DFT results

Al4SiC2 (P3m1, trigonal) by DFT-r2SCAN → magnetic moment per atom 0.00 Bohr magnetons per atom
MnPd2F6 (P4_2/mnm, tetragonal) by r2SCAN+U → cell volume per atom 13.7 Å³/atom
LuSc2Co4Pd2In3 (Immm, orthorhombic) by DFT-r2SCAN → cell volume per atom 16.5 Å³/atom
scandium triiodide (P2_1/c, monoclinic) by r2SCAN+rVV10 → magnetic moment per atom 0.00 Bohr magnetons per atom
Co3Ni(10-10) surface (P6_3/mmc, hexagonal) by DFT-r2SCAN → specific surface energy 2.44 J/m^2
SrCuIn5 (Cm) by DFT-r2SCAN → magnetic moment per atom 0.00 Bohr magnetons per atom
Mg2NbN3 (Cmcm), (113) surface by DFT-r2SCAN (remark: may be polar) → specific surface energy 1.58 J/m^2
Lu2ZrO5 (P-1, triclinic) by DFT-r2SCAN → computed energy gap 4.27 eV
YMn2AlGe(0 0 1) surface (I4mm, tetragonal) by DFT-r2SCAN → specific surface energy 1.61 J/m^2
TiMoPt2 (Pmma, orthorhombic) by DFT-r2SCAN (remark: the magnetic order is undecided) → maximum local moment m_max 0.21 μB, magnetization 0.02 T, magnitude of the spin polarization at the Fermi level 1 %, energy change from FM to the most stable non-FM ordering 0.0 meV per magnetic atom
Zr2AlN MAX phase by DFT-HSE06 → computed energy gap 0.00 eV
LiB2O2N (I-4m2, tetragonal) by DFT-r2SCAN → crystallographic density Dx 3.10 g/cm3, E_coh 6.10 eV atom⁻¹
zinc blende cadmium(II) telluride (F-43m, cubic) by HSE06+D3 → Heyd–Scuseria–Ernzerhof (HSE06) bulk modulus B 46 GPa, elastic shear modulus μ at the HSE06 level 14 GPa, E (HSE06) 39 GPa, mean sound velocity vm 1.73 km s⁻¹, G_min 8.2 GPa [experiment: bulk modulus 43.7 GPa, shear modulus 14.2 GPa, Young's modulus 36.52 GPa (cubic)]
Ti7B3 (P2_1/m, monoclinic) by DFT-r2SCAN → cell volume per atom 13.4 Å³/atom
orthorhombic dimanganese boride(1 0 0) surface (Fddd, orthorhombic) by DFT-r2SCAN → workfunction 4.48 eV
orthorhombic ZnSiN2 (Pna21), (120) surface by DFT-r2SCAN → specific surface energy 2.22 J/m^2
MgAl2SbAsSe4 (P3m1, trigonal) by DFT-HSE06 → computed energy gap 1.88 eV
SrCr3Si (Pmma, orthorhombic) by DFT-r2SCAN → crystallographic density Dx 4.79 g/cm3, decomposition energy (negative if stable) 48 meV/atom, E_coh 3.56 eV atom⁻¹, N(EF) 0.13 per eV per atom
Sc2MoO6 (C2/c, monoclinic), ISPIN = 1 by DFT-r2SCAN → crystallographic density Dx 4.68 g/cm3, E_coh 6.49 eV atom⁻¹
Be4Ga2Ge3SiN10 (P21), (100) surface by DFT-r2SCAN → ionization potential 6.05 eV
Co20Ni3B6 (Fm-3m, cubic) by DFT-r2SCAN → maximum local moment m_max 1.75 μB, magnetization 1.34 T, magnitude of the spin polarization at the Fermi level 57 %, energy change from FM to the most stable non-FM ordering 55 meV per magnetic atom
MgTiNb2 (P2_1/m, monoclinic) by DFT-r2SCAN → E_form 0.03 eV atom⁻¹
CeScCdH7 (C2/m) by r2SCAN+rVV10 → E_form -0.42 eV atom⁻¹
Mn2Co3Ge(0001) surface (R-3m, rhombohedral) by DFT-r2SCAN → workfunction 4.16 eV
Ba4LaTi5H6O9 (R3m, rhombohedral) by DFT-r2SCAN → crystallographic density Dx 5.42 g/cm3, decomposition energy (negative if stable) 50 meV/atom, E_coh 5.27 eV atom⁻¹, N(EF) 0.15 per eV per atom
Fe3Pd2Pt (Cmmm, orthorhombic) by DFT-r2SCAN → magnetic moment per atom 1.77 Bohr magnetons per atom
Y4PdPt (Pmc21) by DFT-r2SCAN → cell volume per atom 25.4 Å³/atom
Ag2ZnRuO4 (C2/m, monoclinic) by DFT-r2SCAN → cell volume per atom 12.4 Å³/atom
Mn16Be8AlSi23 (P4mm, tetragonal) by DFT-r2SCAN → bulk modulus K 216 GPa
Ti3Ge (P4_2/n, tetragonal), ISPIN = 1 by DFT-r2SCAN → crystallographic density Dx 5.38 g/cm3, E_coh 4.96 eV atom⁻¹, N(EF) 0.998 per eV per atom
Ti2RuO6 (Cmmm, orthorhombic) by r2SCAN+U → maximum local moment m_max 1.04 μB, magnetization 0.00 T, magnitude of the spin polarization at the Fermi level 0.00 %
CuTaO3 (R-3c, rhombohedral) by r2SCAN+U+rVV10 → magnetic moment per atom 0.00 Bohr magnetons per atom